Calculations on ClNbO<sub>8</sub>Pb<sub>2</sub>Se<sub>2</sub> (P2<sub>1</sub>, No. 4) with r2SCAN+D3 yield a calculated E<sub>g</sub> (direct) of 2.86 eV. With r2SCANh, we obtain for indium monotelluride (Fm-3m, No. 225) a cell volume per atom of 30.1 Å³ per atom. As measured, InTe (Fm-3m) has a volume of 29.22 Å³/atom (diffraction). Calculations on lithium metaborate (P2<sub>1</sub>/c, No. 14) (on the r2SCAN structure) with AFQMC yield a crystal cohesive energy of 5.88 eV per atom. Calculations on BiCdClO<sub>2</sub> (P2<sub>1</sub>/m, No. 11) (on the r2SCAN+rVV10 structure) with LC-ωPBE yield a calculated bandgap energy of 9.23 eV.